DFT results

1. CuGaSnS4 [Imma]: DFT-r2SCAN calculated density 4.67 g/cm^3, decomposition energy ΔE_d (compound minus competing phases) 48 meV per atom, cohesive energy E_c 3.69 eV atom⁻¹
2. Eu1 H2 I1 O2 [P2_1/m, #11]: r2SCAN+rVV10 (remark: the magnetic order is undecided) largest site-resolved magnetic moment 6.17 μ_B, magnetization 0.81 T, Fermi-level spin polarization magnitude 77 %, energy by which FM order is favored over the best competing order 1 meV per magnetic atom
3. rhodium oxyhydroxide [R3m, #160]: r2SCAN+rVV10 mean atomic volume 9.2 Å³ per atom
4. F4 H2 Mg1 [P2_1/c, #14]: r2SCAN+rVV10 calculated density 2.65 g/cm^3, decomposition energy ΔE_d (compound minus competing phases) 23 meV per atom, cohesive energy E_c 4.03 eV atom⁻¹
5. Rb1 Se2 Sm1 [R-3m, #166]: r2SCAN+rVV10 (remark: 4f levels left out) theoretical E_g 2.20 eV
6. rock salt silver(I) chloride: AFQMC on cohesion (against r2SCAN+rVV10) AFQMC correction to E_coh -0.12 eV atom⁻¹
7. B2 Ba1 Hf1 O6 [R-3c, #167]: DFT-HSE06 theoretical E_g 6.60 eV
8. Fe2GaO4 [Imma]: a test of r2SCAN+U's magnetic order (no splitting calculated) mean altermagnetic spin-splitting energy calculated with the HSE06 hybrid functional 0.000 eV
9. LuPt3B [Pm-3m]: DFT-PBE mean atomic volume 16.0 Å³ per atom
10. La2Pd3P4 [P-4m2]: DFT-r2SCAN E_form -1.14 eV atom⁻¹
11. F5 K2 Ni1 [Immm, #71]: r2SCAN+U largest site-resolved magnetic moment 0.90 μ_B, magnetization 0.00 T, energy by which FM order is favored over the best competing order -69 meV per magnetic atom
12. perovskite YGaO3: DFT-HSE06 theoretical E_g 5.82 eV
13. B1 K2 Na1 P2 [C2/m, #12]: DFT-PBE E_form -0.41 eV atom⁻¹
14. C6 Cs2 N6 Os1 Zn1 [Fm-3m, #225]: r2SCAN+rVV10 theoretical E_g (direct) 4.82 eV
15. Cu3 La4 Mo1 O12 [R3m, #160]: DFT-r2SCAN mean atomic volume 15.1 Å³ per atom; vs measured: Cu3 La4 Mo1 O12 (Pm): volume = 14.90 Å³/atom (153 K, diffraction)
16. Ba2 H6 Na1 Tc1 [Fm-3m, #225]: G0W0 with the Bethe-Salpeter equation (from r2SCAN) (remark: estimated for the indirect exciton, with the direct one at 1.71 eV) theoretical optical gap E_opt from G_0W_0 plus the Bethe-Salpeter equation 1.44 eV
17. B1 Bi1 Li6 N2 [Cmmm, #65]: DFT-r2SCAN E_form -0.77 eV atom⁻¹
18. Ac2InSe4Br [Pbam]: r2SCAN+rVV10 mean atomic volume 27.3 Å³ per atom
19. Bi1 Cd1 I1 O2 [Amm2, #38]: an optimally tuned hybrid (PBE-based) optimally tuned short-range exact-exchange fraction 37.2 %, position variance ⟨r²⟩ − ⟨r⟩² of the tuning Wannier function 2.81 Å²
20. LaSCl [Pnma]: DFT-PBE E_form -2.29 eV atom⁻¹
21. Ba1 Be4 O5 [C2/m, #12]: DFT-r2SCAN mean atomic volume 9.3 Å³ per atom
22. Eu2Nb5O9 [P4/mmm]: DFT-PBE elastic shear modulus 84.1 GPa, modulus of elasticity 218 GPa
23. Er1 Rh2 Si1 [Cmcm, #63]: DFT-PBE elastic shear modulus 47.5 GPa, modulus of elasticity 129 GPa
24. Li1 Ru1 Sb1 Ti1 [F-43m, #216]: DFT-HSE06 theoretical E_g 1.63 eV